{"formula": "Zr2NiPd", "sg": "Amm2", "xc": "r2SCAN", "volume per atom [A^3/atom]": 17.9}
{"formula": "K2NiPdF6", "sg": "P4/m", "xc": "r²SCAN+U", "heat of formation [eV per atom]": -2.39}
{"formula": "MoN", "sg": "P63/mmc", "xc": "r2SCAN", "modulus of elasticity in shear [GPa]": 225.3, "modulus of elasticity [GPa]": 563, "measured": "MoN (P63mc): shear modulus = 190 GPa (ultrasonic sound velocities)"}
{"formula": "LiIn2SbO6", "sg": "Pmn2_1", "xc": "HSE06", "calculated E_gap [eV]": 3.57}
{"formula": "NaCu4S4", "sg": "P2/m", "xc": "r2SCAN", "ρ_calc [g/cm3]": 4.02, "decomposition energy ΔE_d (compound minus competing phases) [meV per atom]": 51, "cohesion energy [eV per atom]": 3.60, "total DOS at the Fermi energy [per eV per atom]": 0.92}
{"formula": "FeAlF6", "sg": "Fm-3m", "xc": "r2SCAN", "calculated E_gap [eV]": 3.07}
{"formula": "Cr2VTe4", "sg": "C2/m", "xc": "PBE", "maximum local moment m_max [μB]": 2.80, "saturation magnetic polarisation J_s [T]": 0.22, "modulus of the electron spin polarization P(E_F) [%]": 55, "energy advantage of parallel spin alignment over the best alternative arrangement [meV per magnetic atom]": -13}
{"formula": "double perovskite Mn2ScSbO6", "xc": "r²SCAN+rVV10", "volume per atom [A^3/atom]": 11.1}